r2SCAN predicts that Zr4N3 in I4/mmm, No. 139 has a magnetization M of 0.00 μB/atom.
r2SCAN+rVV10 predicts that ThCl4 in I41/amd (no spin) has a compression modulus of 41 GPa.
r2SCAN gives NiCuF4 in P21/c, No. 14 an average volume per atom of 11.1 Å³/atom.
r2SCAN predicts that KYbO2 in R-3m has a density ρ of 6.59 g/cc, an energy above the convex hull of competing phases of -171 meV per atom and a cohesive energy of the solid of 4.92 eV atom⁻¹. In the lab, KYbO2 (R-3m) shows a density of 6.61 g/cm³ (α-NaFeO2 type, X-ray density).
r2SCAN predicts that GdRhC6 in R-3m has a theoretical VBM–CBM gap of 0.00 eV.
r2SCAN predicts that ScOI in Pmmn, No. 59 has a density ρ of 4.36 g/cc and a cohesive energy of the solid of 5.49 eV atom⁻¹.
r2SCAN+U predicts that FeAgO2 in Pna21, No. 33 has a theoretical smallest direct gap of 1.37 eV. In experiments on FeAgO2 (3-layer polytype, R-3m), the optical gap is 1.82 eV (powder, diffuse reflectance).
PET-MAD corrected by r2SCAN, by classical dynamics gives VGaO4 in Fd-3m, No. 227 (temperature: 1200) a mean linear thermal expansion coefficient from 300 to 1200 K by molecular dynamics with a DFT-corrected potential of 8.8 ×10⁻⁶ K⁻¹.
r2SCAN gives Sn2Ni2VSc in P-4m2, No. 115 a magnetization M of 0.00 μB/atom.
r2SCAN predicts that SnInZn2Na in P4/nmm, No. 129 has an average volume per atom of 22.9 Å³/atom.
r2SCAN+U gives BaCo2O4 in P21 a theoretical VBM–CBM gap of 1.53 eV.
r2SCAN+rVV10 predicts that NaSbSe2 in P63/mmc has an E_form of -0.70 eV atom⁻¹.